Simulation summary

Within r²SCAN+U, MoYNa$_2$F$_8$ (space group P2/m, monoclinic) is found to have a calculated least direct gap of 4.15 eV.
Within r²SCAN+rVV10, BiCaCs (space group P4/nmm, tetragonal) is found to have a calculated least direct gap of 1.71 eV and a calculated band gap with spin-orbit coupling of 1.20 eV.
Within HSE, Y$_2$OTe$_2$ (space group C2/m, monoclinic) is found to have a calculated least direct gap of 0.98 eV, a calculated band gap with spin-orbit coupling of 0.62 eV and a calculated least direct gap with spin-orbit coupling of 0.90 eV.
Within r²SCAN+rVV10, C$_{16}$H$_{12}$ClFO$_2$S (space group P-1, triclinic) is found to have a calculated least direct gap of 2.98 eV.
spinel Y2CdSe4 (space group Fd-3m) was studied in HSE, where its calculated least direct gap equals 1.48 eV, its calculated band gap with spin-orbit coupling equals 1.33 eV and its calculated least direct gap with spin-orbit coupling equals 1.33 eV.
NaB15 (space group I212121) was studied in HSE, where its calculated least direct gap equals 2.74 eV and its calculated band gap with spin-orbit coupling equals 2.12 eV.
Within r²SCAN, K3CuO2 (space group P41212) is found to have a calculated least direct gap of 2.01 eV.
Within HSE, Cd$_3$Cs$_7$Br$_{13}$ (space group I4/mcm, tetragonal) is found to have a calculated least direct gap of 4.24 eV and a calculated band gap with spin-orbit coupling of 4.17 eV.
IrCo$_3$Sb$_{12}$ (space group R-3, rhombohedral) was studied in HSE, where its calculated least direct gap equals 0.53 eV, its calculated band gap with spin-orbit coupling equals 0.52 eV and its calculated least direct gap with spin-orbit coupling equals 0.52 eV.
Within GW (G0W0 from r²SCAN), β-ZnP2 (space group P21/c) is found to have a calculated least direct gap of 1.57 eV, a quasiparticle weight at valence top of 0.77, a quasiparticle weight at conduction bottom of 0.78, a calculated band gap with spin-orbit coupling of 1.57 eV and a calculated least direct gap with spin-orbit coupling of 1.57 eV. Experiment gives it a band gap of 1.6 eV (beta, monoclinic, exciton optical spectroscopy).
CrMn$_2$O$_6$ (space group P-31m, trigonal) was studied in HSE, where its calculated least direct gap equals 0.86 eV.
Within r²SCAN+U, Cu$_3$CoO$_6$H$_6$Cl$_2$ (space group P2$_1$, monoclinic) is found to have a calculated least direct gap of 1.41 eV.
Within HSE, Sn$_2$HfRa$_3$O$_9$ (space group P-3m1, trigonal) is found to have a calculated least direct gap of 4.04 eV, a calculated band gap with spin-orbit coupling of 3.85 eV and a calculated least direct gap with spin-orbit coupling of 3.85 eV.
NpSr$_2$K$_2$O$_6$ (space group C2/m, monoclinic) was studied in r²SCAN, where its calculated least direct gap equals 2.25 eV and its calculated band gap with spin-orbit coupling equals 1.92 eV.
Within HSE, ScCuS$_2$ (space group C2/m, monoclinic) is found to have a calculated least direct gap of 1.98 eV and a calculated band gap with spin-orbit coupling of 1.97 eV. In experiments on ScCuS2 (P3m1), the smallest direct gap is 2.3 eV (optical absorption) and the band gap is 2.05 eV (powder, diffuse reflection spectroscopy).
UCe$_2$Na$_3$Se$_6$ (space group C2/m, monoclinic) was studied in HSE, where its calculated least direct gap equals 1.13 eV.